Computed values

At the r2SCAN level, MgHg2STe2(11-20) (P3m1) (thickness t = 6.7 Å) shows an ionization energy of 5.56 eV.
At the PBE+D4 level, the (110) surface of zinc-blende InP (F-43m) (10.4 Å film) shows an ionization energy of 5.30 eV. As measured, the (110) surface of InP (F-43m) has an ionisation energy of 5.85 eV ((110) face, photoemission).
According to LDA, CaBrCl(110) (P2/m) (thickness t = 7.1 Å) has an ionization energy of 7.02 eV.
According to WC, NaLi2Sb (P63mc) has a hole mass (harmonic mean over directions) of 0.382 m_e.
According to PBEsol, TiCo(110) (Pm-3m) (thickness t = 12.5 Å) has a surface energy of 1.98 J/m².
According to r2SCAN+rVV10, the (100) surface of ThOSe (P4/nmm) (4.0 Å film) has an ionization energy of 6.33 eV.
At the r2SCAN level, GeSi7 (Pm) shows a lattice constant a of 6.369 Å, a lattice constant b of 3.850 Å and a lattice constant c of 6.667 Å.
At the PBEsol level, HfTa2O6(11-20) (P-3m1) (thickness t = 3.6 Å) shows a mean distance to the nearest neighbour of 1.995 Å, a distance between the film's outermost nuclei of 2.232 Å and a shortest distance between two atoms of 1.973 Å.
At the PBEsol level, a N_O center (site 3 of 4) in Y2TaNbO8 (P2) (N doping level: 6.25%) shows a net spin moment of the cell of 1 μB and a largest spin moment on one atom of 0.453 μB.
At the rev-vdW-DF2 level, Si3C2Sn (Cm) shows a volume of 16.3 Å³ per atom.
At the PBE level, Hf2NbZr2N5 (C2/m) shows a mean distance from Hf to its 6 nearest neighbours of 2.243 Å and a mean distance from Nb to its 6 nearest neighbours of 2.299 Å.
According to PBEsol, a neutral V_N center (next to 3 Mo and 1 W) in WMoN2 (P3m1) (36-atom supercell, elemental reference states) (remark: doubtful) has a formation energy of 1.64 eV.
According to SevenNet-l3i5 (machine-learned potential), GeCN2O (Cc) has a volume of 10.0 Å³ per atom.
At the r2SCAN+D3(BJ) level, WMoS2Te2 (Cm) shows a volume of 22.2 Å³ per atom.
According to PBEsol, the (100) surface of orthorhombic MgGeN2 (Pna21) (13.8 Å film) has a surface energy of 1.76 J/m².
At the PBE level, HfZr2CN2(001) (Immm) (thickness t = 4.9 Å) shows a mean distance to the nearest neighbour of 2.235 Å, a distance between the film's outermost nuclei of 3.072 Å and a shortest distance between two atoms of 2.229 Å.
At the PBE level, BaPbZrNbO6 (I4/mmm) (remark: doubtful: it includes the strain energy of another functional's geometry) shows a formation energy of -2.58 eV per atom.
At the PET-OMat-S (machine-learned potential) level, La3Ni2B2N3(100) (I4/mmm) (thickness t = 3.7 Å) shows a surface energy of 1.07 J/m².
According to PBEsol, MoTiC2 (P-6m2) has a volume of 11.7 Å³ per atom.
At the SevenNet-l3i5 (machine-learned potential) level, a neutral V_S center (site 5 of 5) in ZnS (Cm) (30-atom host supercell, S-rich regime) shows a formation energy of 3.95 eV.
At the PBEsol level, LaCu2Ge2(100) (I4/mmm) (thickness t = 4.2 Å) shows a surface energy of 1.41 J/m².
According to PBE+D3(BJ), TiSTe (P3m1) has a volume of 21.6 Å³ per atom.
According to r2SCAN, Zr substituting for Bi (site 1 of 2) in a sheet of Bi2InSbTe6 (1 in 4) has a lattice constant a of 4.337 Å, a lattice constant b of 7.522 Å, a height between the outermost atoms of 7.356 Å, a mean distance from the doped site to its 6 nearest neighbours of 2.939 Å and a change in area per atom of -0.497 %.
At the LDA level, SnGeSb4Te8 (C2/m) (remark: doubtful: the gap is so narrow that the bands may be crossed or inverted) shows a calculated smallest direct gap of 0.127 eV.